| compound | space group | system | observed | method | remark | result |
|---|---|---|---|---|---|---|
| LiCaPb | P-6m2 | - | volume 25.73 Å³/atom (293 K, diffraction) | r2SCAN+SOC | - | cell volume per atom 26 Å³ per atom |
| Sb3O7F | Cmmm | -1% biaxial strain in the (010) plane | - | PBE | - | cell volume per atom 12 Å³ per atom |
| NbVN2 | Pmm2 | +0.75% biaxial strain in the (001) plane | - | PBEsol | - | longest N–neighbour distance in the first coordination sphere 2.175 Å; strain along the (001) plane normal -0.410 % |
| Co2NiCu2 | Immm | - | - | PBEsol | - | unit-cell edge length a 2.478 Å; unit cell dimension b 3.492 Å; c-axis lattice parameter 12.40 Å; ρ 9.400 g/cm3; average nearest-neighbor distance ⟨dNN⟩ 2.446 Å |
| HfSnO4 | Cmmm | -1.5% biaxial strain in the (001) plane | - | PET-OMat-S (machine-learned potential) | - | cell volume per atom 12 Å³ per atom |
| Fe6GaAs | P-6m2 | no spin | - | LDA | - | theoretical bandgap 0.0 eV |
| zinc metasilicate ilmenite | - | - | ZnSiO3 (C2/c): volume 11.05 Å³/atom (diffraction) | rigid-ion Morse (force field) | - | cell volume per atom 9 Å³ per atom |
| Ca2TiMoO6 | Fm-3m | - | - | optB88-vdW | - | cell volume per atom 12 Å³ per atom |
| FePt2Ni | P4/mmm | - | - | LDA | doubtful: it includes the strain energy of another functional's geometry | ΔHf -0.1 eV/atom |
| SbB2N3 | Amm2 | on the lattice of AlB2N3 | - | LDA | - | DOS within ~0.4 eV of EF 0.407 states/eV per atom |
| PbSrIr2O6 | P-6m2 | - | - | BLYP | - | theoretical bandgap 0.0 eV |
| Fe2CoPd | P2/m | - | - | PBE | - | magnetization M 1.9 μB/atom |
| SiGe | P3m1 | -1% uniaxial strain along [1-100] | - | GFN1-xTB (tight binding) | - | strain energy Es 0.803 meV atom⁻¹; applied uniaxial stress (σ > 0 for tension) -1.102 GPa |
| CoAuInBi | Pmn21 | - | - | PBEsol | - | theoretical bandgap 0.0 eV |
| HfZrTi2S8 | Cmm2 | -1% biaxial strain in the (001) plane | - | PBE | - | longest S–neighbour distance in the first coordination sphere 2.575 Å; strain along the (001) plane normal 0.821 % |
| SrRuO3 (SRO) | I4/mcm | +1.5% uniaxial strain along [100] | unstrained SrRuO3 (Pnma): band gap 0 eV (a metal, no gap) | PBE | - | theoretical bandgap 0.0 eV |